{"formula": "monoclinic In₂O₃", "sg": "C2/m", "case": "(001) slab, 13.2 Å film", "xc": "PBEsol", "calculated bandgap energy [eV]": 0.76, "lab value": "bulk In2O3 (Ia-3): band gap = 2.7 eV (300 K, indirect)"}
{"formula": "zincblende Si₀.₅Ge₀.₅", "case": "(110) slab, 17.6 Å film, hydrogen-capped", "xc": "PBEsol", "electron affinity (EA) [eV]": 3.64}
{"formula": "orthorhombic ordered In₀.₅Ga₀.₅As", "sg": "Pmn2₁", "case": "(100) slab, 16.5 Å film", "xc": "r2SCAN", "electron affinity (EA) [eV]": 4.08}
{"formula": "bcc Cr", "case": "(001) slab, 7.0 Å film", "xc": "PBEsol", "remark": "doubtful", "surface energy σ [J/m²]": 4.11, "lab value": "Cr (Im-3m): mean surface energy = 2.3 J/m² (solid-vapor, at the melting point)"}
{"formula": "CaGaGeH", "sg": "P3m1", "case": "(11-20) surface, 10.4 Å film", "xc": "PBE", "ionization energy [eV]": 4.16}
{"formula": "CoCuSi2", "case": "(010) film, about 12 Å thick (on the ordered crystal's own axes)", "xc": "PBE", "work function [eV]": 3.99}
{"formula": "cubic PdSb₂", "sg": "Pa3̄", "xc": "SevenNet-l3i5 (machine-learned potential)", "average volume per atom [Å³/atom]": 23.6, "lab value": "volume = 22.45 Å³/atom (diffraction)"}
{"formula": "orthorhombic Ta₂TiC₃", "sg": "Immm", "case": "(001) slab, 4.7 Å film", "xc": "PBEsol", "work function [eV]": 3.95}
{"formula": "rhombohedral Li₆TeO₆", "sg": "R3̄", "case": "(101̄1) slab, 5.0 Å film", "xc": "HSE06@PBE", "ionization energy [eV]": 6.07}
{"formula": "rhombohedral BiInSe₂Te", "sg": "R3m", "case": "two-dimensional (2D) nanosheet, 1 layer", "xc": "HSE06@PBE", "remark": "doubtful", "ionization energy [eV]": 5.99}
{"formula": "trigonal ordered Cd₀.₅Zn₀.₅S₀.₅Se₀.₅", "sg": "P3m1", "xc": "PET-OMAD-S (machine-learned potential)", "C44 [GPa]": 19.01}
{"formula": "CdI2-type PtSe₂", "xc": "LDA", "electronic DOS in a window of about ±0.2 eV centered on the Fermi energy [states/eV per atom]": 0.258}
{"formula": "TaGe2", "sg": "P6222", "case": "(0001) surface, 11.2 Å film", "xc": "MACE-MPA-0 (machine-learned potential)", "surface energy σ [J/m²]": 1.47}
{"formula": "rhombohedral Sb₂Te₃", "sg": "R3̄m", "case": "two-dimensional (2D) nanosheet, 1 layer", "xc": "HSE06", "calculated bandgap energy [eV]": 1.02, "lab value": "bulk Sb2Te3 (R-3m): band gap = 0.28 eV"}
{"formula": "tetragonal Zr₂N", "sg": "P4₂/mnm", "xc": "PBEsol", "average volume per atom [Å³/atom]": 15.7}
{"formula": "trigonal ordered W₀.₂₅Mo₀.₇₅N", "sg": "P3̄m1", "case": "neutral V_N (next to 3 Mo and 3 W), 32-atom cell", "xc": "PBEsol", "electronic DOS in a window of about ±0.4 eV centered on the Fermi energy [states/eV per atom]": 0.409}
{"formula": "monoclinic InGa₂Se₃", "sg": "Cm", "case": "two-dimensional (2D) nanosheet, 1 layer", "xc": "r2SCAN+D3(BJ)", "remark": "doubtful", "ionization energy [eV]": 6.00}
{"formula": "trigonal SnSi₂Ge₃", "sg": "P3m1", "case": "Al_Sn, 1 in 4", "xc": "PBE", "remark": "doubtful", "substitution energy [eV]": -0.34}
{"formula": "tetragonal Hf₂CN", "sg": "P4/mmm", "case": "(110) slab, 9.1 Å film", "xc": "LDA", "remark": "doubtful: it includes the strain energy of another functional's geometry", "surface energy σ [J/m²]": 1.92}
{"formula": "tetragonal LuRu₂Si₂", "sg": "I4/mmm", "case": "(100) slab, 8.3 Å film", "xc": "PBEsol", "electronic DOS in a window of about ±0.2 eV centered on the Fermi energy [states/eV per atom]": 0.700}
{"formula": "t-Te", "case": "(0001) slab, 11.9 Å film", "xc": "LAK", "electron affinity (EA) [eV]": 4.83, "lab value": "Te (P3121): electron affinity = 4.44 eV (298 K)"}
{"formula": "orthorhombic HfSnO₄", "sg": "Cmmm", "case": "(100) slab, 13.6 Å film", "xc": "HSE06@PBE", "calculated bandgap energy [eV]": 3.16}
{"formula": "hexagonal LiTlGe", "sg": "P6₃mc", "xc": "PBEsol", "formation enthalpy [eV per atom]": -0.08}
{"formula": "tetragonal NaBaIn₂GaP₄", "sg": "P4̄2m", "xc": "PBEsol", "remark": "doubtful", "electronic DOS in a window of about ±0.4 eV centered on the Fermi energy [states/eV per atom]": 0.108}